Task: estimate the LDA result for a Zn substitutional on Ni in ScNi2Al3 [#194] (site fraction 1/16).
Answer: density of states within about 0.4 eV of the Fermi energy 0.439 states/eV per atom

Q: What does PET-OMat-S (machine-learned potential) give for NbNi3 [#166]?
A: The formation energy is -0.23 eV atom⁻¹.
Experiment gives NbNi3 (δ) a formation enthalpy of -130 kJ/mol, or -0.33 eV/atom.

Q: What does PBEsol give for a (100)-oriented uranous-uranic oxide surface [#65] (slab thickness = 10.4 Å)?
A: The E_surf is 0.62 J/m^2.

Task: estimate the r2SCAN result for GaSn2As [#122].
Answer: density of states within about 0.4 eV of the Fermi energy 0.052 states/eV per atom, arithmetic mean of the Voigt and Reuss shear moduli 29.98 GPa, Young's modulus E in the Hill approximation 75.16 GPa, single-crystal elastic constant C11 78.09 GPa, single-crystal elastic constant C12 37.89 GPa and single-crystal elastic constant C13 36.54 GPa

Q: What does HSE06 give for the (001) surface of V4SbSe8 [F-43m] (10.2 Å film)?
A: The density of states within about 0.2 eV of the Fermi energy is 0.127 states/eV per atom, the spin polarization P close to the Fermi level is 17.81 % and the maximum site-projected spin moment is 2.172 μ_B.

Task: estimate the r²SCAN+SOC result for Sc substituting for Ta in TaSi3C4 [Amm2] (1 in 4) (remark: doubtful: it includes the strain energy of another functional's geometry).
Answer: ΔE_sub -1.54 eV

Q: What does HSE06 give for a Se substitutional on O (site 7 of 8) in SrZrP2O8 [#2] (site fraction 1/32)?
A: The unit-cell parameter a is 5.212 angstrom, the b is 7.975 angstrom, the cell length c is 8.011 angstrom, the mean separation between the doped site and its nearest neighbour (NN) is 2.120 angstrom and the relative change in mean atomic volume is 4.043 %.

Q: What does PBEsol+SOC give for an Au substitutional on Ga in spinel zinc gallium oxide [#227] (Au doping level: 12.5%) (remark: doubtful: the moment doesn't fit the electron count, so bands are partly filled on this k-mesh)?
A: The calculated maximum bandgap in the neighbourhood of the Fermi energy is 1.082 eV and the calculated gap between the highest occupied and lowest unoccupied levels is 0.000 eV.

Task: estimate the LDA result for the (100) surface of CdHgSSe [Pmn21] (6.3 Å film).
Answer: valence band maximum below the vacuum level 6.02 eV

Q: What does r2SCAN give for a (100) film of SrScSn (thickness ≈ 7 Å, indices referred to the ordered cell, Zr substituted for the outermost Sc)?
A: The WF is 3.43 eV.

Q: What does MS-PBEl give for a neutral Ca-site vacancy in CaPt3P [#12] (calculated in a cell of 30 atoms)?
A: The density of states within about 0.4 eV of the Fermi energy is 0.387 states/eV per atom.

Q: What does OFR2 give for Hf2SSe3 [P21/m]?
A: The hole effective mass (harmonic mean over directions) is 0.288 m0.

Task: estimate the PBEsol result for a neutral Ba-on-Zr antisite in Ba3ScZr2O9 [#164] (relative to the pure elements, supercell of 30 atoms).
Answer: defect formation enthalpy ΔHf 6.94 eV

Q: What does HSE06 give for a (100)-oriented In3Ga2AsSb4 surface [#44] (slab thickness = 8.9 Å)?
A: The CBM depth below vacuum is 3.82 eV.

Q: What does r2SCAN give for ZnCdGaNO2 [#4]?
A: The me* is 0.14 m0.

Task: estimate the BEEF-vdW result for a (100)-oriented MnAu3 surface [#139] (slab thickness = 8.0 Å).
Answer: magnetic moment 1.09 μ_B/atom

Q: What does r²SCAN+SOC give for a (10-11)-oriented Pt6Ga8Ge surface [#148] (slab thickness = 11.8 Å) (remark: doubtful: it includes the strain energy of another functional's geometry)?
A: The E_surf is 1.33 J/m^2.

Task: estimate the HSE06 result for a sheet of TiSnPtS6 [#8] (1 layer thick) (remark: doubtful).
Answer: me* 0.64 m0

Q: What does HSEsol give for WFe2Ni [#119]?
A: The density of states within about 0.2 eV of the Fermi energy is 0.358 states/eV per atom, the spin polarization P close to the Fermi level is -36.38 % and the maximum site-projected spin moment is 3.017 μ_B.

Q: What does HSE06 give for a Na substitutional on Zr (12-fold site) in Zr3TiRh4 [#123] (site fraction 1/12)?
A: The ΔE_sub is 1.57 eV.

Q: What does PBEsol give for KLiNb2O6 [#146]?
A: The transverse wave speed cT in a polycrystalline solid is 2.660 km/s and the θD^el is 358.4 K.

Task: estimate the r²SCAN0 result for an Y substitutional on In (site 1 of 2) in ε-indium(II) selenide (Y doping level: 25%) (remark: doubtful: the cells may differ in a second way, such as a distortion that only some of them made, so their differences needn't come from the stated change).
Answer: calculated maximum bandgap in the neighbourhood of the Fermi energy 2.016 eV and calculated gap between the highest occupied and lowest unoccupied levels 2.016 eV
When undoped InSe (P-6m2) is measured, the band gap is 1.31 eV (4 K, near-band-edge photoluminescence peak).

Task: estimate the r²SCAN+D4 result for a Tl substitutional on In in Rb2NaInI4 [#10] (site fraction 1/4) (remark: doubtful: it includes the strain energy of another functional's geometry).
Answer: ΔE_sub -0.52 eV

Q: What does HSE06 give for a (101)-oriented Ba4AgIn surface [#123] (slab thickness = 15.9 Å) (remark: doubtful: it includes the strain energy of another functional's geometry)?
A: The E_surf is 0.47 J/m^2.

Q: What does PBEsol give for CoPt2Ni3 [P-3m1]?
A: The bulk modulus is 243 GPa.

Q: What does HSE06 give for a neutral vanadium-on-Ge antisite in V6IrGe [#200] (relative to the pure elements, supercell of 32 atoms) (remark: doubtful: it includes the strain energy of another functional's geometry)?
A: The defect formation enthalpy ΔHf is 0.74 eV.

Task: estimate the optB88-vdW result for a (001)-oriented RbCuTe3 surface [#15] (slab thickness = 11.5 Å).
Answer: density of states within about 0.2 eV of the Fermi energy 0.455 states/eV per atom

Q: What does DD-RSH-CAM give for a neutral I vacancy (2-fold site) in RbMnI3 [P-1] (30-atom cell) (remark: doubtful)?
A: The calculated maximum bandgap in the neighbourhood of the Fermi energy is 3.103 eV.

Q: What does SevenNet-0 (machine-learned potential) give for Mg4Cd6SeS3Te6 [C2]?
A: The volume is 31.6 A^3/atom.

Q: What does PET-OMat-S (machine-learned potential) give for a neutral I-site vacancy (5-fold site) in vacancy-ordered double perovskite rubidium hexaiodotellurate(IV) [#128] (relative to the pure elements, supercell of 36 atoms)?
A: The defect formation enthalpy ΔHf is 1.07 eV.

Q: What does HISS+SOC give for the (11-20) surface of ZrMo2SiC4 [P3m1] (3.4 Å film) (remark: doubtful)?
A: The calculated minimum direct band gap is 0.405 eV.

Task: estimate the r2SCAN result for TlTaSe3 [#62].
Answer: formation energy -0.77 eV atom⁻¹